Simulation summary

GGA-PBEsol predicts that GaAlB2N4 (space group Cm) (-2.4% biaxial strain in the (100) plane) has an atomic volume of 8.0 Å3/atom.

r²SCAN+rVV10 gives NbMo₃ (space group Fm3̄m, no. 225) an atomic volume of 16.1 Å3/atom.

TM predicts that PtSi₄C₄Sn (space group P3m1, no. 156) (biaxial ε_∥ = +1.5%, (112̄0) plane) has an atomic volume of 12.8 Å3/atom.

DFT-LDA predicts that Mg₄TeO₇ (space group R3, no. 146) has an atomic volume of 11.7 Å3/atom.

r²SCAN gives Li₂SiS₃ (space group Cmc2₁, no. 36) (under 8 GPa pressure) an atomic volume of 16.9 Å3/atom.

r²SCAN predicts that KSrHgAs (space group F4̄3m, no. 216) has an atomic volume of 29.6 Å3/atom.

rVV10 predicts that RuSF (space group P3m1, no. 156) has an atomic volume of 15.8 Å3/atom.

GFN1-xTB (tight binding) gives Al₆As₅Sb (space group P3m1, no. 156) (biaxial ε_∥ = +1.5%, (0001) plane) an atomic volume of 22.7 Å3/atom.

HSE gives cubic Laves phase NbCo₂ (biaxial ε_∥ = +2%, (001) plane) an atomic volume of 12.6 Å3/atom. Experiment gives unstrained NbCo2 (Fd-3m) a volume of 12.95 Å³/atom (diffraction).

r²SCAN+SOC gives Cu4TiTe4 (space group I-42m) an atomic volume of 23.8 Å3/atom.

CHGNet 0.3.0 (machine-learned potential) gives NiCoO₂ (space group R3̄m, no. 166) an atomic volume of 10.2 Å3/atom.

SCAN+rVV10 gives Pt2GeSi (space group Fm-3m) an atomic volume of 14.4 Å3/atom.

PET-OMat-S (machine-learned potential) gives Ge3Si5 (space group P-4m2) (+1.2% biaxial strain in the (110) plane) an atomic volume of 21.9 Å3/atom.

PET-OMat-S (machine-learned potential) predicts that SrCa₃Rh₆Zn₂ (space group R3m, no. 160) has an atomic volume of 18.6 Å3/atom.

r²SCAN+D3(BJ)-ATM predicts that La2ScSbTe6 (space group Cm) has an atomic volume of 36.1 Å3/atom.

PET-MAD-S 1.6 (machine-learned potential) gives Zr₂ZnN (space group R3̄m, no. 166) an atomic volume of 16.1 Å3/atom.